{"compound": "Ba2ZrPbO6", "space_group": "Fm-3m", "system": "Sr substituting for Ba, 1 in 8", "method": "PET-OMat-S (machine-learned potential)", "energy of substitution [eV]": 0.24}
{"compound": "monoclinic HfTi2TaSi8", "space_group": "Pm, monoclinic", "system": "neutral silicon vacancy (site 4 of 8), cell size N_atoms = 24", "method": "PBEsol", "DOS near EF (about ±0.4 eV) [states/eV per atom]": 0.301}
{"compound": "rhombohedral Sn3SeS5", "space_group": "R3, rhombohedral", "system": "2D form, N = 2 layers", "method": "HSE06", "calculated band gap Eg [eV]": 2.13}
{"compound": "trigonal CoNi2Al3", "space_group": "P-3m1, trigonal", "system": "copper-on-cobalt substitution, 1-in-6 replacement", "method": "PBEsol", "unit cell dimension a [Å]": 4.041, "length of lattice vector c [Å]": 4.953, "mean dopant-site bond length (CN = 8) [Å]": 2.517, "relative change in volume per atom [%]": 0.716}
{"compound": "orthorhombic InS", "space_group": "Pnnm", "system": "(001) surface, 3.9 Å film", "method": "HSE06", "electron affinity (EA) [eV]": 3.73}
{"compound": "Ag", "space_group": "Fm-3m", "system": "(001) surface, 8.3 Å film", "expt.": "work function 4.64 eV (fcc, single crystal, (001) face)", "method": "PBEsol", "work function φ [eV]": 4.30}
{"compound": "rhombohedral CdGeBr6", "space_group": "R3, rhombohedral", "method": "HSE06@PBE", "calculated lowest direct bandgap [eV]": 2.498}
{"compound": "RbKH2", "space_group": "R-3m", "method": "PBE+D3", "calculated widest gap in the density of states around EF [eV]": 3.079, "calculated energy gap between occupied and unoccupied states [eV]": 3.079}
{"compound": "rosiaite-type lead metaantimonate", "expt.": "volume 14.54 Å³/atom (diffraction)", "method": "PBE", "volume per atom [Å^3/atom]": 15.3}
{"compound": "LiFeO2", "space_group": "R-3m", "system": "(11-20) surface, 5.6 Å film", "method": "r2SCAN", "remark": "doubtful: it includes the strain energy of another functional's geometry", "E_surf [J/m²]": 1.36}
{"compound": "CaLi2", "space_group": "I4/mmm", "system": "(100) surface, 5.7 Å film", "method": "MACE-MPA-0 (machine-learned potential)", "E_surf [J/m²]": 0.44}
{"compound": "(010) orthorhombic Nb2WMo2 surface", "space_group": "Fmm2, orthorhombic", "system": "slab thickness = 6.8 Å", "method": "PBEsol", "remark": "doubtful: it includes the strain energy of another functional's geometry", "E_surf [J/m²]": 3.16}